DFT results

* CaMgF4 (I41/a): DFT-r2SCAN density ρ 3.14 g/cc, E_hull (compound itself excluded from the hull) 56 meV/atom, cohesive energy Ec 5.20 eV per atom
* InPBr (P-3m1): r2SCAN+rVV10 calculated ΔE (lowest direct gap − fundamental gap, free-standing 1L) 0.00 eV, IP of the freestanding monolayer 6.73 eV, vacuum level offset ΔE_vac between the two sides of an isolated layer 0.00 eV, calculated bandgap difference ΔEg (isolated layer minus bulk crystal) 0.03 eV, areal magnetization of an isolated monolayer 0 μB per nm²
* NaBi(CO₃)₂ (P-42m): DFT-r2SCAN formation energy from the elements -1.51 eV per atom
* Lu₃Pt₅Al₆ (R-3m): DFT-r2SCAN cell volume per atom 18.8 A^3/atom
* Ba₄ScMo₃F₂₀ (P-1): r2SCAN+U formation energy from the elements -3.58 eV per atom
* ThMnAsN (P4/nmm): DFT-r2SCAN shear elastic modulus 47.1 GPa, Young's modulus 118 GPa
* Li3FeN2 (Cm): DFT-r2SCAN cell volume per atom 9.1 A^3/atom
* FeRhO₃ (R3c): DFT-r2SCAN weak magnetic polarization (μ0M) 5.5 mT
* diiron arsenide (Amm2): DFT-r2SCAN density ρ 7.68 g/cc, E_hull (compound itself excluded from the hull) 126 meV/atom, cohesive energy Ec 4.02 eV per atom, density of states at the Fermi energy 0.48 per eV per atom
* Bi₂InO₃I₃ (Pmmn): r2SCAN+rVV10 formation energy from the elements -1.16 eV per atom
* RbRu₃O₅N (P2₁/m): r2SCAN+rVV10 cell volume per atom 14.8 A^3/atom
* SrYCuTe₃ (Cmcm): DFT-HSE06 calculated electronic band gap 1.22 eV
* Sr₂SiP₄ (I-42d): DFT-r2SCAN formation energy from the elements -0.90 eV per atom
* Y₂Pt₂Cu₁₅ (C2/m): DFT-r2SCAN cell volume per atom 13.8 A^3/atom
* LiVO₂ (C2/m): r2SCAN+U density ρ 4.17 g/cc [experiment: LiVO2 (R-3m): density = 4.4 g/cm³]
* Sr₃Hg₃Bi₄ (I-43d): r2SCAN+rVV10 cell volume per atom 31.0 A^3/atom
* NbAuZn (P63/mmc): PET-MAD, harmonic, on a structure that the potential relaxed and DFT didn't minimum optical mode frequency at Γ from a machine-learning force field (MLFF, imaginary modes negative) 69 cm-1, maximum phonon frequency at Γ from a machine-learned interatomic potential (no NAC) 205 cm-1, lowest vibrational wavenumber among modes that double the unit cell (machine-learned force field, negative when imaginary) 57 cm-1, largest imaginary phonon frequency from a machine-learning potential (given as negative, 0 if none) 0 cm-1, highest phonon wavenumber calculated with a machine-learning force field 225 cm-1, ⟨ωph⟩ (ML potential) 133 cm-1
* KNiCoTe₂ (I-4m2): r2SCAN+rVV10 cell volume per atom 23.7 A^3/atom
* BaBe₂Si₂ (I4/mmm): DFT-PBE density ρ 3.98 g/cc, E_hull (compound itself excluded from the hull) 116 meV/atom, cohesive energy Ec 3.80 eV per atom, density of states at the Fermi energy 0.19 per eV per atom
* defect chalcopyrite CdAl2S4 (I-4): DFT-PBE density ρ 3.00 g/cc, E_hull (compound itself excluded from the hull) -31 meV/atom, cohesive energy Ec 3.82 eV per atom [experiment: density = 3.06 g/cm³ (thiogallate)]
* La₃BeO (Pm-3m): DFT-r2SCAN formation energy from the elements -1.09 eV per atom
* strontium gallium tantalate (C2/m): r2SCAN+rVV10 formation energy from the elements -3.12 eV per atom
* YTh₂SiN₅ (P4/ncc): G0W0 with the Bethe-Salpeter equation (from r2SCAN) calculated G0W0+BSE optical gap 2.82 eV, lowest direct excitonic transition energy from G₀W₀ and the Bethe–Salpeter equation 2.84 eV, calculated binding energy of the exciton associated with the optical gap 0.17 eV
* KCuMoS₄ (I-4): r2SCAN+rVV10 calculated electronic band gap 1.23 eV
* BaGa₂As₂O₇ (R32): r2SCAN+rVV10 formation energy from the elements -2.05 eV per atom
* RbLi₂AlF₆ (R-3): DFT-r2SCAN formation energy from the elements -3.46 eV per atom
* LuCuTeSe (P3m1): DFT-r2SCAN cell volume per atom 25.0 A^3/atom
* lead fluoride iodide (P4/nmm): an optimally tuned hybrid (PBE-based) optimally tuned short-range exact-exchange fraction 36.1 %, ⟨r²⟩ − ⟨r⟩² of the Wannier function used for tuning 3.38 Å²
* D022 VPt₃: DFT-r2SCAN cell volume per atom 14.7 A^3/atom [experiment: volume = 14.36 Å³/atom (diffraction)]
* spinel cadmium selenochromite (Fd-3m): DFT-PBE calculated Eg^dir 0.49 eV [experiment: band gap = 1.3 eV (spinel, 298 K, approximate)]
* Rb₂KAlP₂ (Ibam): diffusion Monte Carlo on cohesion (with LDA's fixed nodes) DMC cohesive energy 2.75 eV per atom
* SrRh₆As₄ (I4mm): DFT-r2SCAN calculated electronic band gap 0.00 eV